When hexagonal SnAu4Sc (P6/mmm, No. 191) is calculated with hybrid DFT (HSE06), the mean atomic volume is 19 Å³/atom.

When SrGaN (P4/nmm) is calculated with vdW-DF3-opt2, the mean atomic volume is 19 Å³/atom.

When orthorhombic GeSi3 (Cmcm, No. 63) (-0.75% biaxial strain in the (001) plane) is calculated with DFT-LDA, the mean atomic volume is 20 Å³/atom.

We ran DFT (PBEsol) on orthorhombic ZrBa6Se5O3 (Fmm2, No. 42) and found that its mean atomic volume is 29 Å³/atom.

We ran N12 on Pt5Ge (P-1) and found that its mean atomic volume is 15 Å³/atom.

When tetragonal HfSi5Mo2Ru4 (I4/mmm, No. 139) is calculated with r2SCAN+SOC, the mean atomic volume is 14 Å³/atom.

When trigonal BiTlMgCl6 (P312, No. 149) (-2.4% biaxial strain in the (11-20) plane) is calculated with DFT (r2SCAN), the mean atomic volume is 30 Å³/atom.

We ran PET-OMat-S+D3(BJ) (machine-learned potential) on tetragonal Cs2SiCl5Br (I4mm, No. 107) and found that its mean atomic volume is 30 Å³/atom.

We ran DFT (r2SCAN) on orthorhombic NbTa3 (Cmcm, No. 63) and found that its mean atomic volume is 18 Å³/atom.

When monoclinic SnCdMgS3 (Cm, No. 8) is calculated with PET-OMat-S (machine-learned potential), the mean atomic volume is 21 Å³/atom.

When cubic Si4C3Ge (P-43m, No. 215) (at 1.5 GPa) is calculated with LAK, the mean atomic volume is 13 Å³/atom.

When orthorhombic FeVNb (Imma, No. 74) (-2.4% biaxial strain in the (010) plane) is calculated with DFT (PBEsol), the mean atomic volume is 13 Å³/atom.

When tetragonal SrAl2S4 (strontium thioaluminate) (I422, No. 97) is calculated with DFT-LDA, the mean atomic volume is 22 Å³/atom.

When monoclinic NbTaY2O8 (P2, No. 3) is calculated with HSEsol+SOC, the mean atomic volume is 12 Å³/atom.

We ran DFT (PBEsol) on rhombohedral Mn3CrTa2 (R-3m, No. 166) and found that its mean atomic volume is 13 Å³/atom.

When orthorhombic Ti3Te (Cmcm, No. 63) is calculated with DFT (r2SCAN), the mean atomic volume is 18 Å³/atom.

We ran DFT (r2SCAN) on L12 GaFe3 (Pm-3m, No. 221) and found that its mean atomic volume is 12 Å³/atom. Experiment gives it a volume of 12.45 Å³/atom (diffraction).

When Mg2Zn2STe3 (Pmm2) (+3% uniaxial strain along [100]) is calculated with PBEsol+U, the mean atomic volume is 28 Å³/atom.

When orthorhombic Al3InP2Sb2 (Amm2, No. 38) is calculated with DFT-LDA, the mean atomic volume is 25 Å³/atom.

When trigonal Ag2CuPd3 (P-3m1, No. 164) is calculated with SevenNet-0 (machine-learned potential), the mean atomic volume is 16 Å³/atom.

We ran DFT (PBEsol) on tetragonal SnAlSe2 (I4/mcm, No. 140) and found that its mean atomic volume is 25 Å³/atom.

We ran OFR2 on orthorhombic PdRb2F3Br (Amm2, No. 38) and found that its mean atomic volume is 22 Å³/atom.

We ran GFN1-xTB (tight binding) on PtNbSe4 (P2/m) and found that its mean atomic volume is 18 Å³/atom.

We ran HISS on Pd2AuZn3 (P4/mmm) (at 10 GPa) and found that its mean atomic volume is 14 Å³/atom.

When trigonal AlGa5As6 (P3m1, No. 156) is calculated with r2SCAN+D4, the mean atomic volume is 23 Å³/atom.

We ran MACE-MPA-0 (machine-learned potential) on RhPdNi2Ge2 (P4mm) and found that its mean atomic volume is 14 Å³/atom.

When ScPt2Zn (I4/mmm) is calculated with DFT (PBEsol), the mean atomic volume is 15 Å³/atom.

When trigonal Sn3Pb3S4Se2 (P3m1, No. 156) is calculated with DFT-LDA, the mean atomic volume is 25 Å³/atom.

We ran SOGGA on hexagonal SnNi (P63/mmc, No. 194) and found that its mean atomic volume is 17 Å³/atom. Experiment gives it a volume of 18.18 Å³/atom (diffraction).

When tetragonal RhMoWTa (P4mm, No. 99) is calculated with optB88-vdW, the mean atomic volume is 16 Å³/atom.

When orthorhombic Cu2CaO3 (Cmmm, No. 65) is calculated with hybrid DFT (HSE06), the mean atomic volume is 12 Å³/atom.

When rhombohedral Zn4MgSe3Te2 (R3m, No. 160) (+2% biaxial strain in the (0001) plane) is calculated with DFT (r2SCAN), the mean atomic volume is 27 Å³/atom.